* B27 iron monoboride, nonmagnetic calculation: DFT-LDA theoretical E_g 0.0 eV [observed: FeB (Pnma): band gap = 0 eV (a metal, no gap)]
* GeSc₂TiO₆ (No. 146), biaxial ε_∥ = +1%, (0001) plane: DFT-LDA lattice parameter a 5.289 Å, cell length c 14.15 Å, density ρ 4.454 g/cm3, nearest-neighbor distance averaged over all atoms 1.989 Å, shortest bond length from O to its first coordination sphere 1.881 Å, d_max from O to its first coordination shell 2.160 Å
* TiHfC2 (R3m): rev-vdW-DF2 (remark: doubtful) hole conductivity effective mass (directional harmonic mean) 0.839 mₑ
* InGa₃Al₂P₆ (indium gallium aluminum phosphide) (No. 156): TPSS m_e* 0.18 mₑ
* wurtzite zinc telluride: bond-order (force field) (remark: without LO-TO splitting) highest-frequency Γ mode without LO–TO splitting 242 cm⁻¹ [observed: ZnTe (zinc blende, F-43m): highest zone-centre phonon = 177 cm⁻¹ (single crystal, 300 K, off-resonance Raman)]
* Ta-Al compound TaAl (No. 123): MACE-MPA-0 (machine-learned potential) elastic tensor component C11 359.2 GPa, elastic tensor component C12 126.1 GPa, elastic tensor component C13 138.9 GPa, elastic tensor component C33 253.5 GPa, elastic tensor component C44 100.7 GPa
* rubidium aluminate (No. 227), lattice parameters set to CsAlO₂ values: HSE06@PBE theoretical smallest direct gap 4.971 eV
* Sr₃ScCrO₆ (strontium scandium chromium oxide) (No. 167): PBE+U ΔH_f -3.2 eV per atom